Simulation summary

B1WC gives Cd$_{2}$MgSSe$_{2}$ in P$\bar{3}$m1, trigonal a calculated min. direct gap of 2.058 eV. HLE17 gives Sr$_{2}$Cu$_{2}$ZnO$_{2}$S$_{2}$ in I4/mmm, tetragonal a calculated min. direct gap of 1.998 eV. HSE06+D3 predicts that C10H10Ru in Pnma (+1.5% shear strain between [100] and [001]) has a calculated min. direct gap of 5.181 eV, a strain energy per atom of 0.050 meV per atom and a shearing stress (τ) of 0.092 GPa. r2SCAN0 gives Ag$_{5}$Se$_{2}$Cl in C2/m, monoclinic a calculated min. direct gap of 3.312 eV. PBE0 predicts that C$_{18}$H$_{8}$N$_{4}$O$_{2}$ in C2/m, monoclinic has a calculated min. direct gap of 3.553 eV. DFT-HSE06 gives Cd$_{4}$MgHgBe$_{2}$Te$_{8}$ in Imm2, orthorhombic (+2.4% [001]/[010] shear strain) a calculated min. direct gap of 1.682 eV, a harmonic mean of the directional hole effective masses of 0.279 m_0, a strain energy per atom of 1.397 meV per atom and a shearing stress (τ) of 0.593 GPa. SCAN0 predicts that CSe$_{2}$ in Cmce, orthorhombic (at 4 GPa) has a calculated min. direct gap of 2.848 eV. evGW0@r2SCAN gives GaBAs2 in P-4m2 a calculated min. direct gap of 1.398 eV. GW (G0W0 from HSE06) gives LiCdPS$_{4}$ in I$\bar{4}$, tetragonal a calculated min. direct gap of 5.370 eV. HSE06@PBE gives K3TeF in Pm-3m a calculated min. direct gap of 3.300 eV. HSE06+D3(BJ) gives C$_{12}$H$_{16}$CdN$_{2}$S$_{8}$ in C2/m, monoclinic (+1.6% biaxial strain parallel to (010), zero out-of-plane strain) a calculated min. direct gap of 2.393 eV. DFT-HSE06 predicts that GaY3N4 in C2/m has a calculated min. direct gap of 2.339 eV. LAK gives K2YAsO4 in P2/m a calculated min. direct gap of 2.371 eV. RS-DDH predicts that MgLa$_{2}$HfO$_{6}$ in R$\bar{3}$, rhombohedral has a calculated min. direct gap of 6.860 eV. LC-ωPBE predicts that Cu$_{2}$GaAlSe$_{4}$ in Aem2, orthorhombic (under biaxial strain of +3.6% in the (001) plane) has a calculated min. direct gap of 5.511 eV. DFT-HSE06 gives Rb$_{3}$ClBr$_{2}$ in P$\bar{3}$m1, trigonal a calculated min. direct gap of 5.482 eV, a polycrystalline shear modulus in the Voigt-Reuss-Hill approximation of 7.07 GPa, a VRH Young's modulus of 18.02 GPa, a C11 of 22.15 GPa, a C12 of 7.54 GPa and a C13 of 10.22 GPa. HSE06+D3 gives C20H28O4 in P-1 a calculated min. direct gap of 3.908 eV. sX-LDA gives CuBiW$_{2}$O$_{8}$ in P1, triclinic (at 10 GPa) a calculated min. direct gap of 1.885 eV. Experiment gives CuBiW2O8 (P1) at ambient pressure a smallest direct gap of 1.95 eV (powder, optical absorption). DFT (LDA) predicts that C$_{6}$H$_{8}$N$_{10}$O$_{10}$ in P$\bar{1}$, triclinic has a calculated min. direct gap of 2.460 eV. r2SCAN+D3(BJ) gives C32H30O8S2 in P-1 (at 2 GPa) a calculated min. direct gap of 0.792 eV. AM05 predicts that Ga$_{3}$Al$_{2}$As$_{5}$ in I$\bar{4}$m2, tetragonal (-1.5% strain applied along the [100] axis) has a calculated min. direct gap of 0.923 eV. Experiment gives Al0.40Ga0.60As (alloy, F-43m) a band gap of 1.92 eV (film, 296 K, band-edge photoluminescence peak energy, composition by AES). M06-SX gives Cs$_{2}$Cu$_{2}$Cd$_{2}$Se$_{3}$S in Cm, monoclinic (+2.25% strain applied along the [100] axis) a calculated min. direct gap of 3.402 eV. DFT (LDA) predicts that Ca2BiNbO6 in C2/m (-3% uniaxial strain along [010]) has a calculated min. direct gap of 1.997 eV. non-SCC DFTB+LJ (tight binding) gives C$_{14}$H$_{24}$Si$_{2}$ in C2/m, monoclinic (at 2 GPa) a calculated min. direct gap of 5.497 eV.